DFT results

| Compound | Symmetry | Functional | Remark | Result | experimental value |
|---|---|---|---|---|---|
| orthorhombic CeGaNi₄ | Cmmm, orthorhombic | DFT (r2SCAN) | - | calculated band gap 0.00 eV | - |
| triclinic Fe₃Na₅O₈ | P-1, triclinic | r²SCAN+U | - | density ρ 3.92 g cm⁻³ | - |
| cubic CaC₂ (calcium acetylide) | Pa-3, cubic | DFT-PBE | - | cell volume per atom 16.7 Å^3/atom | CaC2 (P-1): volume 16.32 Å³/atom (diffraction) |
| rhombohedral Ag₂Br₆Pd | R-3, rhombohedral | r²SCAN+rVV10 | - | density ρ 5.77 g cm⁻³; formation energy with respect to competing phases -14 meV/atom; cohesive energy 2.56 eV atom⁻¹ | - |
| pyrite-type osmium ditelluride | - | DFT-PBE | - | cell volume per atom 22.6 Å^3/atom | volume 21.81 Å³/atom (diffraction) |
| hexagonal AgBaP | P6₃/mmc, hexagonal | a learned potential, quasi-harmonic to first order, on a structure that the potential relaxed and DFT didn't | - | αL (directional avg., 300 K, ML potential) 14.0 ppm/°C; average linear CTE (300–1000 K, MLIP) 14.5 ppm/°C; Grüneisen γ (300 K, ML potential) 1.55; constant-volume temperature derivative of pressure at room temperature from a machine-learned force field 2.41 MPa/K; axial thermal expansivity along a at room temperature using a machine-learned force field 12.8 ppm/°C; b-axis CTE at room temperature (ML potential) 12.8 ppm/°C | - |
| tetragonal Cu₂Sb₂Sr | P4/nmm, tetragonal | DFT-PBE | - | cell volume per atom 23.0 Å^3/atom | - |
| trigonal ZnTiN₂ (zinc titanium nitride) | P3m1, trigonal | an optimally tuned hybrid (PBE-based, with a spin-orbit correction) | - | calculated Eg^dir − Eg (optimally tuned hybrid) 0.30 eV | - |
| tetragonal AlSbO₄ (aluminum antimonate) | P-42₁m, tetragonal | r²SCANh | - | calculated direct band gap 3.64 eV; density ρ 5.82 g cm⁻³; formation energy with respect to competing phases -108 meV/atom | - |
| Fe3NiP4 | Pmc21 | DFT (r2SCAN) | - | density ρ 6.37 g cm⁻³; formation energy with respect to competing phases 33 meV/atom; cohesive energy 4.45 eV atom⁻¹; electronic DOS g(EF) 0.25 per eV per atom | - |
| tetragonal Cu₂FeMnS₄ | P-42₁m, tetragonal | DFT (r2SCAN) | - | enthalpy of formation -0.61 eV atom⁻¹ | - |
| tetragonal Br₃RbTl | P4/mmm, tetragonal | r²SCAN+rVV10 | - | net spin moment 0.00 μ_B/atom | - |
| orthorhombic C₂CoEu | Amm2, orthorhombic | DFT (r2SCAN) | - | largest atomic magnetic moment 6.57 μ_B; saturation magnetisation μ_0M_s 1.34 T; absolute value of the spin polarization at EF 95 % | - |
| orthorhombic Be₂N₃P | Cmc2₁, orthorhombic | DFT-PBE | - | enthalpy of formation -0.98 eV atom⁻¹ | - |
| trigonal C₆FTl | P3m1, trigonal | hybrid DFT (HSE06) | - | calculated direct band gap 0.21 eV | - |
| triclinic Li₂O₇V₃ | P1, triclinic | DFT (r2SCAN) | - | cell volume per atom 10.3 Å^3/atom | - |
| monoclinic Cl₄O₃Ta₂ | C2/m, monoclinic | r²SCAN+rVV10 | - | cell volume per atom 22.8 Å^3/atom | - |
| hexagonal CCdFO₃Rb | P-6m2, hexagonal | hybrid DFT (HSE06) | - | calculated band gap 3.58 eV | optical gap 5.05 eV (powder, diffuse reflectance) |
| orthorhombic C₄N₃Ni | Fmmm, orthorhombic | DFT (r2SCAN) | - | electronic dielectric constant 5.73 | - |
| rhombohedral C₂MnNiO₆ | R-3, rhombohedral | r²SCAN+U | - | largest atomic magnetic moment 4.31 μ_B; saturation magnetisation μ_0M_s 0.36 T; E(lowest non-FM order) − E(FM) -10 meV per magnetic atom | - |
| NaLaS2 | P-3m1 | r²SCAN+rVV10 | - | density ρ 3.69 g cm⁻³; cohesive energy 4.98 eV atom⁻¹ | - |
| tetragonal As₄CuGaSi₂ | I-42m, tetragonal | DFT (r2SCAN) | - | cell volume per atom 21.1 Å^3/atom | - |
| hexagonal Al₃Hf₉Re₂ | P6₃/mmc, hexagonal | DFT (r2SCAN) | - | cell volume per atom 19.7 Å^3/atom | - |
| monoclinic FeMnO₆Sm₂ | P2₁/c, monoclinic | r²SCAN+U | 4f moments left out | largest atomic magnetic moment 3.90 μ_B; saturation magnetisation μ_0M_s 0.00 T; E(lowest non-FM order) − E(FM) -78 meV per magnetic atom | - |